DFT results

monoclinic Al$_{2}$AgCuS$_{2}$Te$_{2}$ (No. 5), P1-ordered, unlike-pair fraction 50% / r²SCAN / volume: 23.9 Å³/atom
ZrMn6GaSi5 (P-6m2) / r²SCAN / elastic constant C13: 70.62 GPa / elastic constant C33: 373.8 GPa / elastic constant C44: 110.6 GPa / largest spin moment on one atom: 2.323 μB / Poisson's ratio (Hill average): 0.208 / longitudinal speed of sound in a polycrystal: 7.344 km/s
trigonal Pb$_{3}$Au$_{2}$Zn$_{2}$P$_{4}$ (lead gold zinc phosphide) (No. 164), +3.6% [11$\bar{2}$0]/[0001] shear strain / r²SCAN / density of states within about 0.4 eV of the Fermi level: 0.178 states/eV per atom / energy relative to the unstrained cell: 2.691 meV/atom / shear stress: 1.083 GPa
matlockite-type gadolinium oxychloride, +3% [001] uniaxial strain, lateral dimensions fixed / GAM / largest spin moment on one atom: 6.739 μB / energy relative to the unstrained cell: 1.518 meV/atom / uniaxial stress, positive in tension: 1.318 GPa
rhombohedral Au$_{4}$B (gold boride) (No. 166), under biaxial strain of -0.8% in the (0001) plane / GGA-PBEsol / density of states within about 0.2 eV of the Fermi level: 0.340 states/eV per atom / energy relative to the unstrained cell: 1.054 meV/atom / mean in-plane stress, positive in tension: -1.255 GPa
tetragonal intermetallic Zr$_{8}$V (No. 139) / GGA-PBEsol / density of states within about 0.2 eV of the Fermi level: 1.557 states/eV per atom
orthorhombic RuTiZrBa$_{3}$O$_{9}$ (No. 38), at the lattice parameters of Sr$_{3}$ZrTiRuO$_{9}$ / PBEsol+DMFT / calculated band gap: 0.00 eV
cubic Zr$_{4}$Pd$_{7}$Ge$_{6}$ (zirconium palladium germanide) (No. 229) / MACE-MPA-0 (machine-learned potential) / bulk modulus: 151 GPa
orthorhombic AlBiTe (aluminum bismuth telluride) (No. 62), at the lattice parameters of InBiTe / HSE / calculated smallest direct gap: 1.118 eV
TiSn$_{2}$Se$_{6}$ (titanium tin selenide), nanosheet, strained +1% along both in-plane axes / r²SCAN / mean distance to the nearest neighbour: 2.649 Å / height between the outermost atoms: 3.136 Å / shortest distance from Ti to its first shell of neighbours: 2.603 Å / longest distance from Ti to its first shell of neighbours: 2.623 Å
trigonal intermetallic IrAg$_{2}$CuAl$_{4}$ (No. 156) / r²SCAN / lattice constant a: 4.225 Å / lattice constant c: 8.124 Å / density: 7.661 g/cm³ / mean distance to the nearest neighbour: 2.548 Å / shortest distance from Cu to its first shell of neighbours: 2.439 Å / longest distance from Cu to its first shell of neighbours: 2.873 Å
tetragonal Co$_{2}$Fe$_{4}$SiGe (No. 115), +4.5% [001]/[100] shear strain / r²SCAN / density of states within about 0.2 eV of the Fermi level: 0.607 states/eV per atom / spin polarisation near the Fermi level: -28.87 % / largest spin moment on one atom: 2.825 μB / energy relative to the unstrained cell: 10.55 meV/atom / shear stress: 6.749 GPa
scheelite-type calcium molybdate / GGA-PBEsol / lattice constant a: 5.210 Å / lattice constant c: 11.31 Å / density: 4.329 g/cm³ / mean distance to the nearest neighbour: 1.887 Å / shortest distance from O to its first shell of neighbours: 1.780 Å / longest distance from O to its first shell of neighbours: 1.780 Å; vs experiment: a = 5.226, c = 11.43 Å (scheelite, 298 K, X-ray diffraction), density 4.255 g/cm³ (tetragonal, X-ray density)
monoclinic intermetallic MnFe$_{2}$Ni$_{8}$ (No. 12), +1.2% [100] uniaxial strain / GGA-PBEsol / net magnetic moment: 1.21 μB/atom
rhombohedral Li$_{4}$CuBr$_{5}$ (lithium copper bromide) (No. 160), +2% [11$\bar{2}$0] uniaxial strain / HSE / calculated smallest direct gap: 3.329 eV / energy relative to the unstrained cell: 0.407 meV/atom / uniaxial stress, positive in tension: 0.473 GPa
Cu2HgSnTe4 (Ama2) / BLYP / volume: 33.2 Å³/atom
tetragonal intermetallic MnFe$_{4}$Co$_{2}$Pt (No. 139), at the lattice parameters of MnFe$_{4}$Co$_{2}$Ni / HSE / calculated band gap: 0.00 eV
hexagonal Sc$_{2}$InSe (scandium indium selenide) (No. 194) / r²SCAN+rVV10 / volume: 22.4 Å³/atom
Ti3Al (P63/mmc) / MACE-MPA-0+D3(BJ) (machine-learned potential) / volume: 16.0 Å³/atom; vs experiment: volume 16.72 Å³/atom (300 K, diffraction)
triclinic intermetallic Rh$_{4}$Pt$_{6}$NiRu (No. 2) / HSE12s / net magnetic moment: 1.04 μB/atom
tetragonal ordered ZnSe$_{0.2}$Te$_{0.8}$ (No. 119) / DFT-LDA / calculated band gap: 0.92 eV
LiNbO3-type zinc metagermanate, under biaxial strain of -2.4% in the (11$\bar{2}$0) plane / r²SCAN / onset of strong absorption (10 per μm): 4.526 eV / reflectance at 589 nm: 11.87 % / refractive index at 589 nm: 2.051 / extinction coefficient at 589 nm: 0.000 / refractive index at 193 nm: 2.346 / extinction coefficient at 193 nm: 0.421
MgHg3S4 (R3m), +2.4% biaxial strain in the (0001) plane / AM05 / volume: 25.7 Å³/atom
hexagonal intermetallic LaCdPb (No. 186) / OFR2 / calculated band gap: 0.00 eV
Ti2Ru7 (Fmmm), +0.5% uniaxial strain along [001] / r²SCAN / volume: 14.6 Å³/atom
orthorhombic GaIn$_{5}$P$_{4}$Sb$_{2}$ (No. 25), under biaxial strain of +1.6% in the (010) plane / GGA-PBEsol / energy relative to the unstrained cell: 4.339 meV/atom / mean in-plane stress, positive in tension: 1.663 GPa
orthorhombic intermetallic Rh$_{3}$Co$_{2}$ (No. 65) / PET-OMat-S (machine-learned potential) / volume: 13.0 Å³/atom
LaAuSb (P63/mmc) / PET-MAD-S 1.6 (machine-learned potential) / formation energy: -1.09 eV/atom
hexagonal intermetallic Hf$_{3}$Zr$_{3}$CoBi$_{2}$ (No. 189) / PET-MAD-S 1.6 (machine-learned potential) / volume: 21.7 Å³/atom
hexagonal sodium carbonate, under biaxial strain of -1% in the (0001) plane / BEEF-vdW / energy relative to the unstrained cell: 1.259 meV/atom / mean in-plane stress, positive in tension: -1.371 GPa
tetragonal intermetallic TiTa$_{4}$W$_{5}$ (No. 123) / GGA-PBEsol / calculated band gap: 0.00 eV
triclinic SnBe$_{2}$GePAs$_{3}$ (No. 1), at p = 1.5 GPa / r²SCAN50 / calculated band gap: 3.29 eV